Simulation summary

We ran GGA-PBEsol on the (112̄0) TiWCN surface (No. 156) (slab thickness = 4.3 Å) and found that its work function is 4.06 eV.
When the (001) surface of TiO2 (Pnma) (18.1 Å film) is calculated with GGA-PBE, the electron affinity is 4.10 eV. Experimentally, TiO2 (phase not stated) has an electron affinity of 4.1 eV.
We ran GGA-PBE on CrNbO₄ (No. 109) and found that its net moment is 0.50 μB/atom.
We ran r²SCAN on a neutral As antisite on the In site (As_In) (site 4 of 4) in In₇As₆Sb (No. 119) (supercell size: 28 atoms, reference: pure elements) and found that its defect formation energy is 1.76 eV.
When substitutional C on the N site (C_N) (next to 2 Al and 4 Sc) in ordered Sc₀.₇₅Al₀.₂₅N (No. 65) (with 25% carbon) is calculated with GGA-PBEsol, the calculated gap between filled and empty levels is 0.000 eV.
When the (010) surface of Ga4PAs3 (Cm) (10.1 Å film) is calculated with PET-OMAD-S+D3(BJ) (machine-learned potential), the surface energy is 0.99 J/m2.
We ran DFT-LDA on the (100) ordered Sc₀.₈Al₀.₂N surface (No. 12) (slab thickness = 9.1 Å) and found that its work function is 3.55 eV.
We ran vdW-DF2 on NiCdSn₂ (No. 164) and found that its density of states within about 0.2 eV of the Fermi level is 0.531 states/eV per atom and its mean Fermi velocity is 6.649 10⁵ m/s.
When the (11-20) surface of HgZnSSe (R3m) (4.1 Å film) is calculated with MACE-MPA-0 (machine-learned potential), the surface energy is 0.17 J/m2.
We ran r²SCAN on the (11-20) surface of 6R-CaSi2 (R-3m) (7.8 Å film) and found that its density of states within about 0.2 eV of the Fermi level is 0.244 states/eV per atom.
When the (112̄0) KO₃Br surface (No. 160) (slab thickness = 15.1 Å) is calculated with r²SCAN (remark: doubtful: it includes the strain energy of another functional's geometry), the surface energy is 0.19 J/m2.
We ran rigid-ion Morse (force field) on the (001) ZrO₂ surface (No. 62) (slab thickness = 14.5 Å) and found that its surface energy is 0.93 J/m2. Measurements on ZrO2 (monoclinic, P21/c) find a mean surface energy of 1.9 J/m² (surface enthalpy, derived from calorimetric data).
When the (101̄0) Tl₄V₂O₇ surface (No. 164) (slab thickness = 10.5 Å) is calculated with SevenNet-0 (machine-learned potential), the surface energy is 0.17 J/m2.
When a neutral Ga antisite on the Se site (Ga_Se) in a sheet of GaSe (periodic cell with 32 atoms) is calculated with DFT-LDA, the net spin moment of the cell is 1 μB and the largest spin moment on one atom is 0.306 μB.
We ran GGA-PBEsol on In₃GaSb₃N (No. 6) and found that its volume is 27.2 Å³/atom.
When the (112̄0) InAl₂N₂P surface (No. 156) (slab thickness = 5.2 Å) is calculated with AM05, the electron affinity is 4.35 eV.
We ran DFT-LDA on substitutional Sb on the Ta site (Sb_Ta) in ordered Ta₀.₅Nb₀.₅N (No. 25) (biaxial ε_∥ = -1% in (010) ∥ {11-20}_hex of the parent lattice, 25% Sb-doped) and found that its density of states within about 0.4 eV of the Fermi level is 0.135 states/eV per atom.
When ordered Al₀.₅Ga₀.₅N (No. 8) (-1% biaxial strain in the (112̄0) plane) is calculated with GGA-PBEsol, the calculated widest gap near the Fermi level is 2.888 eV and the calculated gap between filled and empty levels is 2.888 eV.
We ran r²SCAN on the (100) NbW₂ surface (No. 69) (slab thickness = 8.0 Å) (remark: doubtful: it includes the strain energy of another functional's geometry) and found that its surface energy is 3.65 J/m2.
When the (100) Fe₂PtPd surface (No. 139) (slab thickness = 5.7 Å) is calculated with GGA-PBEsol, the mean distance to the nearest neighbour is 2.595 Å, the distance between the film's outermost nuclei is 3.827 Å and the shortest distance between two atoms is 2.552 Å.
When rock-salt ZnO (Fm-3m) is calculated with PBEsol+D3(BJ), the volume is 9.4 Å³/atom. As measured, ZnO (P63mc) has a volume of 11.90 Å³/atom (298 K, diffraction).
When delafossite LaCuO₂ (No. 166) ((0001) biaxial strain ε_∥ = -1.5%, ordered-cell indexing) is calculated with GGA-PBE, the lattice constant a is 3.808 Å and the lattice constant c is 17.23 Å. Measurements on unstrained LaCuO2 (R-3m) find a = 3.83, c = 17.1 Å (diffraction).
When a two-dimensional crystal of TiSnSe₄ is calculated with revPBE, the density of states within about 0.4 eV of the Fermi level is 0.297 states/eV per atom.
We ran GGA-PBEsol on NiCu₂Al (No. 216) and found that its lattice constant a is 5.701 Å.
We ran GGA-PBEsol on the (110) chalcopyrite-type ZnSnSb₂ surface (slab thickness = 6.7 Å) and found that its work function is 4.71 eV.
When a neutral Nb antisite on the W site (Nb_W) in NbWSe₄ (No. 187) (supercell size: 24 atoms, reference: pure elements) is calculated with r2SCAN+rVV10, the defect formation energy is -1.16 eV.
When ZrCuSiAs (P4/nmm) is calculated with WC, the density of states within about 0.2 eV of the Fermi level is 0.194 states/eV per atom.
When a (100) film of RhGe (about 9 Å thick) is calculated with r²SCAN, the work function is 4.71 eV.
When the (0001) K₂O surface (No. 147) (slab thickness = 4.5 Å) is calculated with GGA-PBE, the electron affinity is 1.24 eV.
We ran PET-OMAD-S (machine-learned potential) on Pt₂CuAl₆ (No. 164) and found that its elastic constant C44 is 38.00 GPa and its Poisson's ratio (Hill average) is 0.330.
We ran GGA-PBEsol on the (100) SnPbGe₂ surface (No. 31) (slab thickness = 8.8 Å) and found that its mean distance to the nearest neighbour is 2.674 Å, its distance between the film's outermost nuclei is 7.395 Å and its shortest distance between two atoms is 2.627 Å.
We ran GGA-PBE on substitutional Cd on the In site (Cd_In) in ordered InGa₀.₅Al₀.₅O₃ (No. 187) (on 1 of 6 sublattice sites) and found that its net spin moment of the cell is 1 μB and its largest spin moment on one atom is 0.099 μB.